{"compound": "PtSb", "space_group": "P6_3/mmc", "system": "in the unit cell of NiSb", "method": "PBE", "basal-plane resistivity scaling figure of merit (ρ0λ) [10⁻¹⁶ Ω m²]": 10.49, "c-axis resistivity–mean free path product [10⁻¹⁶ Ω m²]": 10.64}
{"compound": "ordered Sn0.5Ge0.5O2", "space_group": "Cmmm", "system": "(001) in-plane biaxial strain of +1%", "method": "rigid-ion Morse (force field)", "volume per atom [Å³ per atom]": 11}
{"compound": "Co", "space_group": "Fm-3m", "system": "spins ferromagnetic", "observed": "Co (A1, Fm-3m): band gap = 0 eV (metallic, no gap)", "method": "rSCAN", "calculated band gap Eg [eV]": 0.0}
{"compound": "MnSe", "space_group": "Fm-3m", "method": "PBEsol", "remark": "not the ground state", "density of states within about 0.2 eV of the Fermi energy [states/eV per atom]": 0.600, "⟨vF⟩ [10⁵ m/s]": 5.623, "spin polarization P close to the Fermi level [%]": -22.15, "G_Hill [GPa]": 37.64, "Young's modulus (Voigt–Reuss–Hill average) [GPa]": 92.32, "stiffness matrix element C11 [GPa]": 134.6}
{"compound": "ordered Hf0.5Ti0.5Se2", "space_group": "P-3m1", "method": "PBE+D3(BJ)", "volume per atom [Å³ per atom]": 22}
{"compound": "Cu2O", "space_group": "Pn-3m", "system": "(001) in-plane biaxial strain of -0.75%", "observed": "unstrained Cu2O (Pn-3m): highest zone-centre phonon = 79 meV (Γ4- (Γ15-) mode)", "method": "rigid-ion Morse (force field)", "remark": "without LO-TO splitting", "highest-frequency Γ mode without LO–TO splitting [cm⁻¹]": 713}
{"compound": "Zn5CdMg2O8", "space_group": "Cm", "system": "(001) in-plane biaxial strain of +0.5%", "method": "r2SCAN", "maximum distance from O to its first-shell neighbors [Å]": 2.204, "lattice strain Δd/d0 of the (001) planes [%]": -0.578}
{"compound": "GaYBa2S5", "space_group": "Cmc2_1", "system": "under biaxial strain of -1.5% in the (010) plane, other dimensions fixed", "method": "PBEsol", "calculated band gap Eg [eV]": 1.6}
{"compound": "HgSnSe2", "system": "freestanding sheet", "method": "r2SCAN", "remark": "doubtful", "valence band maximum below the vacuum level [eV]": 5.8}
{"compound": "ScMn2Al9", "space_group": "P6/mmm", "method": "PBE", "largest on-site spin moment [Bohr magnetons]": 1.610}
{"compound": "CoFe", "space_group": "R-3m", "system": "at 7.5 GPa", "method": "PET-OMat-S (machine-learned potential)", "H − H(CsCl-type) [meV/atom]": 78.78}
{"compound": "CdZnGa4O8", "space_group": "F-43m", "system": "at 5 GPa", "method": "PBEsol", "low-frequency dielectric constant": 11}
{"compound": "K2AuYCl6", "space_group": "Fm-3m", "method": "r2SCAN", "calculated lowest direct bandgap [eV]": 3.056}
{"compound": "GeO2", "space_group": "C2/c", "method": "r2SCAN", "CBM effective mass [m₀]": 0.45}
{"compound": "ε-InSe", "space_group": "P-6m2", "method": "PET-OMAD-S+D3(BJ) (machine-learned potential)", "stiffness matrix element C44 [GPa]": 14.93}
{"compound": "Ba2ZrTiO6", "space_group": "Fm-3m", "system": "+3% uniaxial strain along [001], other dimensions held", "observed": "unstrained Ba2ZrTiO6 (alloy, Pm-3m): band gap = 3.3 eV (diffuse reflectance)", "method": "HSE06", "calculated band gap Eg [eV]": 3.8}
{"compound": "SnGeBi4Te8", "system": "freestanding sheet", "method": "PW91", "calculated lowest direct bandgap [eV]": 0.993}
{"compound": "Al2YInN4", "space_group": "Cm", "method": "PET-OMAD-S (machine-learned potential)", "remark": "without LO-TO splitting", "highest-frequency Γ mode without LO–TO splitting [cm⁻¹]": 720}
{"compound": "ordered Ge0.25Si0.75O2", "space_group": "C2", "system": "(001) in-plane biaxial strain of +0.8%", "method": "revPBE", "calculated band gap Eg [eV]": 5.0}
{"compound": "24R-SiC", "system": "uniaxial strain ε = +0.75% along [11-20]", "observed": "unstrained SiC (24-layer polytype, R3m): volume = 10.37 Å³/atom (diffraction)", "method": "Vashishta (force field)", "volume per atom [Å³ per atom]": 10}
{"compound": "In3Al3N4As2", "space_group": "P3m1", "method": "r2SCAN", "lattice parameter a [Å]": 3.622, "cell length c [Å]": 17.73, "ρ_calc [g/cm3]": 5.203, "mean nearest-neighbour distance [Å]": 2.112}
{"compound": "Fe4CSi3", "space_group": "R3", "method": "MACE-MPA-0 (machine-learned potential)", "bulk modulus B [GPa]": 165}
{"compound": "Mn3NiCu2O8", "space_group": "R-3m", "method": "r2SCAN", "largest on-site spin moment [Bohr magnetons]": 3.280}
{"compound": "HfMoTe4", "system": "sheet", "method": "PBE", "vacuum work function [eV]": 5.1}
{"compound": "Ru3VZr2Si3", "space_group": "Amm2", "method": "MACE-MPA-0 (machine-learned potential)", "lowest optical phonon frequency at Γ (imaginary shown as negative) [cm⁻¹]": 112.0}
{"compound": "AgPdEuAs2", "space_group": "P4/nmm", "method": "PBE", "remark": "doubtful", "density of states within about 0.2 eV of the Fermi energy [states/eV per atom]": 0.766, "spin polarization P close to the Fermi level [%]": 54.99}
{"compound": "WTeO6", "space_group": "R-3", "method": "PBE", "remark": "doubtful", "low-frequency dielectric constant": 37}
{"compound": "PdNi3Si4", "space_group": "Amm2", "method": "r2SCAN", "calculated band gap Eg [eV]": 0.0}
{"compound": "NiN6H12O4", "space_group": "C2/m", "system": "uniaxial strain ε = +3.6% along [010]", "method": "r2SCAN+rVV10", "volume per atom [Å³ per atom]": 8}
{"compound": "ordered Cd0.875Hg0.125Se", "space_group": "P3m1", "method": "Stillinger-Weber (force field)", "bulk modulus B [GPa]": 53}
{"compound": "TiZr2HfO8", "space_group": "I-4", "system": "uniaxial strain ε = +3% along [001]", "method": "PBEsol", "hole effective mass mh* harmonically averaged over directions [m₀]": 1.578, "E(ε) − E(0) [meV/atom]": 7.588, "uniaxial tensile stress (negative in compression) [GPa]": 7.530}
{"compound": "ReMoSe4", "space_group": "P-6m2", "method": "PBE+D3(BJ)", "ρ_calc [g/cm3]": 8.527, "mean nearest-neighbour distance [Å]": 2.527, "lattice parameter a [Å]": 3.262, "cell length c [Å]": 12.64, "mean distance between the selenium site and the 3 closest atoms [Å]": 2.527}